Computed values

compound; space group; case; theory; remark; result; observed
LaAg3In2; P6_3/mmc, no. 194; -; HSE06; doubtful; density of states within about 0.4 eV of the Fermi energy 0.280 states/eV per atom; -
Li3TaO4; C2/m, no. 12; neutral tantalum vacancy defect, calculated in a cell of 48 atoms; PBEsol+SOC; -; "total spin moment ms of the cell 4.993 μB; maximum site-projected spin moment 0.839 μB; maximum absolute local orbital moment 0.012 μB"; -
ScCoH3; Cmcm; (100) surface, 3.4 Å film; HSE06; -; maximum site-projected spin moment 1.130 μB; -
WO2Cl2; Cc, no. 9; -; GW (G0W0@r²SCAN); -; calculated energy gap 4.11 eV; band gap = 2.8 eV (UV-vis diffuse reflectance)
CaMgTi2O6; R3; neutral Ca vacancy, 40-atom cell, from the pure elements; r2SCAN; -; formation energy 10.14 eV; -
Ba4SbBr5; C2/m, no. 12; (110) facet, film thickness 14.2 Å; LDA; doubtful: it includes the strain energy of another functional's geometry; surface energy 0.38 J/m²; -
La3AuAl3Si2; P-62m; (10-10) surface, 12.5 Å film; HISS; -; calculated energy gap 0.00 eV; -
stannite Cu2ZnGeS4; I-42m; C substituting for Zn, 1 in 5; r²SCAN+D3(BJ)-ATM; -; "calculated largest eigenvalue gap in the neighborhood of the Fermi level 0.324 eV; calculated occupied-unoccupied gap 0.000 eV"; undoped Cu2ZnGeS4 (stannite, I-42m): band gap = 2.25 eV (300 K, direct)